Computed values

With optB88-vdW, we obtain for Ca2RhPt3 (R-3m) a volume of 18.7 Å³/atom.
With HSE, we obtain for LaBiAl2O6 (R3) a volume of 10.9 Å³/atom.
With GGA-PBEsol, we obtain for Cu4TiSe4 (I-42m) a volume of 19.1 Å³/atom.
With PBEsol+SOC, we obtain for Ca3CoO6 (C2/m) a net magnetic moment of 0.30 μB/atom.
Calculations on BaSrAgBi (F-43m) with GGA-PBEsol yield a bulk modulus of 33 GPa.
Calculations on LaPtNiSi (R3m) with r²SCAN yield a density of 9.205 g/cm³, a mean distance to the nearest neighbour of 2.604 Å, a lattice constant a of 4.105 Å, a lattice constant c of 15.60 Å and a mean distance from the Si site to its 6 nearest neighbours of 2.435 Å.
With PBEsol on HSE06 bands + spin-orbit coupling, we obtain for Al3As2P (P3m1) an electron mobility at 300 K (mean over directions) of 467.1 cm²/(V s), an electron mobility at 300 K (in the basal plane) of 469.9 cm²/(V s), an electron mobility at 300 K (along c) of 461.6 cm²/(V s), a hole mobility at 300 K (mean over directions) of 225.6 cm²/(V s), a hole mobility at 300 K (in the basal plane) of 304.5 cm²/(V s) and a hole mobility at 300 K (along c) of 67.94 cm²/(V s).
Calculations on MnOsSi4 (P4/mmm) with HSE yield a calculated band gap of 0.00 eV.
With MGGAC, we obtain for ordered Al0.5In0.5WO4 (P-3m1) (remark: doubtful) a hole mass (harmonic mean over directions) of 3.656 m_e.
Calculations on Cd2Si3GeO10 (P-1) with vdW-DF-cx (remark: doubtful: it includes the strain energy of another functional's geometry) yield a formation energy of -2.25 eV/atom.
Calculations on RuCuNiAl3 (P3m1) with PET-OMat-S (machine-learned potential) yield a bulk modulus of 155 GPa.
With r²SCAN, we obtain for ordered Sc0.25Al0.75N (Amm2) a volume of 11.4 Å³/atom.
Calculations on MgTiZnGa (Pmmm) with HSEsol (remark: without LO-TO splitting) yield a highest zone-center phonon frequency of 334 cm-1.
Calculations on Zr3S2Se2Te2 (P3m1) with r2SCAN+D3(BJ) yield a density of states within about 0.2 eV of the Fermi level of 0.179 states/eV per atom.
With r²SCAN, we obtain for Cu2ZnSiSe2Te2 (Fmm2) (remark: without LO-TO splitting) a highest zone-center phonon frequency of 371 cm-1.
Calculations on V2Al (Cmcm) (+3% biaxial strain in the (010) plane, other dimensions held) with GAM yield a density of states within about 0.2 eV of the Fermi level of 1.049 states/eV per atom, an energy relative to the unstrained cell of 24.44 meV/atom and a mean in-plane stress, positive in tension of 9.323 GPa.
With HSE06+D3(BJ), we obtain for Hf3S2SeTe3 (R3) (-1% biaxial strain in the (0001) plane) a volume of 24.8 Å³/atom.
Calculations on V2GaC MAX phase with GGA-PBEsol yield a volume of 11.6 Å³/atom.
Calculations on AlB2As3 (I-4m2) (at 2.5 GPa) with GGA-PBEsol yield a calculated band gap of 0.41 eV.
With r²SCAN, we obtain for MgBeZn4Se2Te4 (Cm) a volume of 26.1 Å³/atom.
With GAM, we obtain for SrCu2Se2 (P-3m1) a calculated smallest direct gap of 0.607 eV.
Calculations on Na2TeF6 (P-31m) with LDA+U (remark: without LO-TO splitting) yield a highest zone-center phonon frequency of 516 cm-1.
Calculations on Ca2PtBi3 (R32) with r²SCAN yield a Poisson's ratio (Hill average) of 0.383, a longitudinal speed of sound in a polycrystal of 2.121 km/s, a transverse speed of sound in a polycrystal of 0.923 km/s and an elastic Debye temperature of 98.35 K.
With GW (G0W0 from r2SCAN), we obtain for Mn2GeSe4 (I-42m) a calculated smallest direct gap of 2.363 eV.
With r²SCAN, we obtain for HfAsSb (P4/nmm) a formation energy of -0.49 eV/atom.
With RS-DDH, we obtain for ZrS2 (P63mc) (-1.5% biaxial strain in the (0001) plane) a calculated band gap of 1.59 eV. Experiment gives unstrained ZrS2 (phase not stated) a band gap of 1.68 eV (single crystal, 298 K, indirect, E perpendicular to c, optical transmission).
With r2SCAN+rVV10, we obtain for BiSbSe3 (Pmn21) a hole mass (harmonic mean over directions) of 0.827 m_e.
Calculations on ordered W0.75Mo0.25N (P3m1) with vdW-DF2 yield a density of states within about 0.2 eV of the Fermi level of 0.619 states/eV per atom.
With Tersoff (force field), we obtain for Si5C (P3m1) (remark: without LO-TO splitting) a highest zone-center phonon frequency of 837 cm-1.
With MACE-MPA-0 (machine-learned potential), we obtain for PbO2 (Pnnm) (at 4.5 GPa) (remark: without LO-TO splitting) a highest zone-center phonon frequency of 622 cm-1. Experiment gives PbO2 (P42/mnm) at ambient pressure a highest zone-centre phonon of 653 cm⁻¹ (Raman).
With LDA, we obtain for ScRhZnAu (Pmmm) a density of states within about 0.2 eV of the Fermi level of 0.527 states/eV per atom and a mean Fermi velocity of 4.553 10⁵ m/s.
With GGA-PBEsol, we obtain for RbCdF2Br (P4mm) a static dielectric constant of 5.6.